{"compound": "germanium selenide (GeSe)", "system": "isolated sheet, under an in-plane biaxial strain of +1.5%", "method": "HSE06@PBE", "calculated Eg [eV]": 1.68}
{"compound": "tetragonal Sn2Ag3Ni3", "space_group": "P4mm", "system": "sheared by +3% between the [110] and [001] axes", "method": "MACE-MPA-0 (machine-learned potential)", "strain energy per atom [meV atom⁻¹]": 1.346, "shear stress [GPa]": 0.881}
{"compound": "cubic Ta2LiCsO6", "space_group": "Fm-3m", "method": "PBEsol", "min. optical phonon freq. at Γ (imag. as negative) [cm^-1]": -210.4}
{"compound": "CdZnSi2O6", "space_group": "R3", "method": "MACE-MPA-0+D3(BJ) (machine-learned potential)", "V/N [Å³/atom]": 9.9}
{"compound": "orthorhombic Pt2GeSi", "space_group": "Pmma", "system": "under biaxial strain of +2% in the (001) plane", "method": "r²SCAN", "N(E) within ~0.2 eV of EF [states/eV per atom]": 0.180, "mean in-plane stress σ∥ (positive = tensile) [GPa]": 5.211}
{"compound": "rhombohedral NbTaCN", "space_group": "R-3m", "system": "R-3m site ordering, fraction of unlike pairs = 12%", "method": "PBEsol", "E_f [eV per atom]": -0.94}
{"compound": "Ga", "space_group": "Cmce", "method": "LDA", "remark": "without LO-TO splitting", "highest optical phonon frequency at Γ [cm^-1]": 246, "lab value": "highest zone-centre phonon 246 cm⁻¹ (Raman scattering)"}
{"compound": "tetragonal Sn5PbO6", "space_group": "P4mm", "method": "PBE0@PBE", "calculated Eg [eV]": 1.32}
{"compound": "orthorhombic In4P3As", "space_group": "Amm2", "system": "-2% strain applied along the [001] axis", "method": "GFN1-xTB (tight binding)", "strain energy per atom [meV atom⁻¹]": 1.294, "σ_uniaxial (tensile > 0) [GPa]": -0.782}
{"compound": "trigonal In4SeS3", "space_group": "P3m1", "method": "PBE+D3(BJ)", "remark": "doubtful", "direction-averaged optical dielectric constant": 7.421, "mean long-wavelength refractive index": 2.724}
{"compound": "Ga3AlO6", "space_group": "R32", "system": "R32 order with 38% unlike pairs", "method": "MACE-MPA-0 (machine-learned potential)", "configurational energy (R3 ordering taken as zero) [meV atom⁻¹]": 1.547}
{"compound": "α-GeTe", "space_group": "R3m", "system": "+2% biaxial strain in the (0001) plane", "method": "LDA", "calculated lowest direct bandgap [eV]": 0.457}
{"compound": "rhombohedral KO3Br", "space_group": "R3m", "system": "under biaxial strain of -2% in the (0001) plane", "method": "PBEsol+D3", "remark": "doubtful: it relaxed to a cell whose proportions differ from the given one's by over 8%", "V/N [Å³/atom]": 15.4, "lab value": "unstrained KO3Br (R3m): volume 16.95 Å³/atom (diffraction)"}
{"compound": "tetragonal GaRbF4", "space_group": "I-4m2", "system": "in the unit cell of CsGaF4", "method": "PBE", "average nearest-neighbor distance [angstrom]": 2.020, "average of the 8 shortest interatomic distances from the Rb site [angstrom]": 3.178}
{"compound": "orthorhombic GaFeSc", "space_group": "Amm2", "method": "PBE", "lattice constant a [angstrom]": 8.361, "unit-cell edge length b [angstrom]": 5.156, "cell parameter along the c axis [angstrom]": 8.766}
{"compound": "Cs2AgInCl6 double perovskite", "space_group": "Fm-3m", "method": "HSE06@PBE", "calculated Eg [eV]": 2.26}
{"compound": "monoclinic barium tetrafluorostannate (BaSnF4)", "space_group": "P21", "system": "in the unit cell of PbSnF4", "method": "HSEsol", "calculated Eg [eV]": 4.79}
{"compound": "cubic Ir2Sr", "space_group": "Fd-3m", "method": "PET-OMat-S (machine-learned potential)", "min. optical phonon freq. at Γ (imag. as negative) [cm^-1]": -29.28}
{"compound": "cristobalite-type germania", "space_group": "P41212", "method": "PBE", "E − E(C2/c) [meV atom⁻¹]": -47.75}
{"compound": "hexagonal AuScGe", "space_group": "P63mc", "system": "external pressure of 5 GPa", "method": "TPSS", "remark": "doubtful", "N(E) within ~0.2 eV of EF [states/eV per atom]": 0.209}
{"compound": "CsCl-type nickel monoaluminide", "method": "r²SCAN", "N(E) within ~0.2 eV of EF [states/eV per atom]": 0.396, "mean carrier speed at the Fermi energy [10⁵ m/s]": 7.630, "temperature of fusion (T_fus) [K]": 2046, "lab value": "melting point 1955 K (B2, DTA)"}
{"compound": "orthorhombic WMg", "space_group": "Cmmm", "system": "(010) biaxial strain, ε∥ = -3%, ε⊥ = 0", "method": "PET-OMat-S (machine-learned potential)", "remark": "without LO-TO splitting", "highest optical phonon frequency at Γ [cm^-1]": 338}
{"compound": "monoclinic Ga2In2PAs3", "space_group": "Cm", "method": "PBEsol", "V/N [Å³/atom]": 24.7}
{"compound": "Sn", "space_group": "C2/m", "system": "at 0.5 GPa", "method": "LDA", "V/N [Å³/atom]": 26.7, "lab value": "Sn (I41/amd) at ambient pressure: volume 27.05 Å³/atom (diffraction)"}